Computed values

Task: estimate the PET-OMat-S+D3(BJ) (machine-learned potential) result for the neutral barium vacancy (VBa) in BaZnAsF (P4/nmm) (32-atom supercell, elemental reference states).
Answer: E_form 5.6 eV

Task: estimate the WC result for Ba4Se3S5 (P1).
Answer: atomic volume 30 Å³/atom

Q: What does PBEsol+D3 give for an ultrathin sheet of GeS2 (P42/nmc) (3-layer stack)?
A: The harmonic mean of the directional hole effective masses is 0.677 m_0.

Q: What does GGA-PBE give for BaPtP (P213)?
A: The mean density of states in a window of roughly ±0.4 eV centred on EF is 0.389 states/eV per atom.

Q: What does GGA-PBEsol give for a (100) slab of Cu6Zn (C2/m) (slab thickness = 5.1 Å)?
A: The specific surface energy is 1.9 J/m^2.

Task: estimate the GGA-PBE result for a (010) slab of C54 TiSi2 (Fddd) (slab thickness = 6.1 Å).
Answer: work function φ 4.7 eV
In the lab, TiSi2 (Fddd) shows a work function of 3.95 eV.

Task: estimate the LDA result for SiGe (P3m1) (remark: doubtful: it includes the strain energy of another functional's geometry).
Answer: enthalpy of formation 0.0 eV per atom

Q: What does BLYP give for a (001) slab of delta-HfN (slab thickness = 11.2 Å)?
A: The mean density of states in a window of roughly ±0.2 eV centred on EF is 0.318 states/eV per atom.

Task: estimate the r2SCAN+SOC result for a (11-20) slab of ZnSiSb2 (R3m) (slab thickness = 6.4 Å) (remark: doubtful: it includes the strain energy of another functional's geometry).
Answer: specific surface energy 0.4 J/m^2

Q: What does HSE06@PBE give for neutral antisite carbon on the germanium sublattice (CGe) in Si5C3Ge2 (C2) (supercell size: 30 atoms)?
A: The calculated widest band gap in the vicinity of the Fermi level is 1.139 eV and the calculated E_LUMO − E_HOMO is 1.139 eV.

Q: What does r2SCAN0 give for an ultrathin sheet of CdCl2-type NiCl2 (2-layer stack)?
A: The net spin moment is 0.7 μ_B/atom.

Q: What does r²SCAN give for a (110) slab of YPdGe (F-43m) (slab thickness = 11.4 Å) (remark: doubtful)?
A: The mean density of states in a window of roughly ±0.2 eV centred on EF is 0.499 states/eV per atom.

Task: estimate the r2SCAN+D3(BJ) result for a phosphorus-for-oxygen substitution (PO) in AlOCl (Pmmn) (1/8 substitution) (remark: doubtful).
Answer: substitution energy E_sub 9.4 eV

Q: What does r²SCAN give for a (110) slab of InAs (slab thickness = 8.8 Å)?
A: The VBM depth below vacuum is 5.2 eV.
In the lab, it shows an ionisation energy of 5.31 eV (single crystal, (110) face, 2.5e+15 carriers per cm³, 300 K, photoelectric emission).

Q: What does HSE06@PBE give for the (010) surface of M'-YTaO4 (P2/c) (16.3 Å film)?
A: The calculated band gap Eg is 6.0 eV.
As measured, YTaO4 (P2/c) has an optical gap of 5.1 eV (at an unstated temperature, from absorption and luminescence, on a powder).

Task: estimate the PBE+rVV10L result for the (010) surface of C54 TiGe2 (Fddd) (10.8 Å film).
Answer: mean density of states in a window of roughly ±0.2 eV centred on EF 0.530 states/eV per atom